crystal, space group, case, measured, method, remark, result
ScAsSe, I4/mmm, -, -, r2SCAN, -, lowest ω_opt(Γ) (< 0 if imaginary) -205.8 1/cm
ordered SiSbTe0.5Se2.5, "P1, #1", -, -, HSE06+D3(BJ), -, theoretical energy band gap 1.1 eV
TaWZr2C4, "Pmm2, #25", -, -, PBEsol, -, mean density of states in a window of roughly ±0.2 eV centred on EF 0.703 states/eV per atom; Hill-averaged shear modulus GH 76.00 GPa; VRH-averaged elastic modulus E 207.5 GPa; νH 0.365; longitudinal acoustic velocity (polycrystalline average) 5.875 km s⁻¹; isotropic aggregate VS 2.707 km s⁻¹
In2BNAs2, "Cm, #8", cell parameters taken from In2BNP2, -, LDA, -, mean density of states in a window of roughly ±0.2 eV centred on EF 0.088 states/eV per atom
Sn2CGe, P63mc, -3.6% biaxial strain in the (10-10) plane, -, PBEsol, -, lowest ω_opt(Γ) (< 0 if imaginary) 29.16 1/cm
Mg2Hf2Ti, "I4/mmm, #139", -, -, MACE-MPA-0 (machine-learned potential), -, heat of formation 0.0 eV per atom
Ti2WNi, "P4/mmm, #123", -, -, r2SCAN, without LO-TO splitting, maximum zone-center phonon frequency (no LO-TO splitting) 303 1/cm
NiC2N2S2, "C2/m, #12", -, "ordered moment = 1.75 μB (for Ni, 1.5 K, neutron powder diffraction)", HSE06, -, highest spin magnetic moment among all atomic sites 1.569 μB
TiGaB, P-6m2, -, -, optB88-vdW, without LO-TO splitting, maximum zone-center phonon frequency (no LO-TO splitting) 618 1/cm
ordered Zn0.5Hg0.5Te, "P-4m2, #115", -, -, PBEsol, -, V/N 31 Å^3/atom
Pb4HgS3Se2, "I4mm, #107", -, -, r2SCAN, -, "mass per unit volume 7.966 g/cc; average nearest-neighbor distance 2.856 Å; lattice constant a 4.242 Å; cell length c 29.74 Å; ⟨dNN⟩ (Hg site, 6-fold coordination) 2.932 Å"
La2PtSe, "P4/mmm, #123", -, -, r2SCAN, -, heat of formation -1.7 eV per atom
stannite Cu2CdSiTe4, -, -, -, MACE-MPA-0+D3(BJ) (machine-learned potential), -, highest phonon frequency at q = 0 for the cell used in the calculation 346.4 1/cm
Lu2In2GaN5, "R-3m, #166", -, -, HSE06, -, theoretical energy band gap 2.3 eV
Ti5WSb2, "P-4m2, #115", -, -, PET-OMat-S (machine-learned potential), -, lowest ω_opt(Γ) (< 0 if imaginary) 90.01 1/cm
YZrF6, "Fm-3m, #225", -, -, MS0, -, mean density of states in a window of roughly ±0.2 eV centred on EF 1.010 states/eV per atom
NbRuRhCu, "Pmmm, #47", -, -, HSEsol, without LO-TO splitting, maximum zone-center phonon frequency (no LO-TO splitting) 245 1/cm
Cu5Ge, "R32, #155", -, -, r2SCAN+D3(BJ)-ATM, -, V/N 12 Å^3/atom
NiYScSiO6, "R3, #146", -, -, PBEsol+SOC, -, total magnetic moment per atom 0.2 Bohr magnetons per atom
MgSnO2, "I4mm, #107", -, -, DD-r2SCANH, -, theoretical energy band gap 4.0 eV
hexagonal diamond Si, P63/mmc, +1% uniaxial strain along [0001], -, PET-MAD-S 1.6 (machine-learned potential), -, strain-induced change in total energy 1.219 meV per atom; longitudinal stress in uniaxial tension (+) or compression (−) 1.890 GPa
CdHg3Te4, I-42m, on the lattice of MgHg3Te4, -, HSE06, -, theoretical minimum direct band gap 0.309 eV
Ag2NaTa3O9, "P-3m1, #164", -, -, DD-r2SCANH, -, theoretical minimum direct band gap 4.222 eV
ordered AlP0.2Sb0.8, "I-4, #82", +1.2% equibiaxial strain in (001), -, r2SCAN, -, theoretical energy band gap 1.4 eV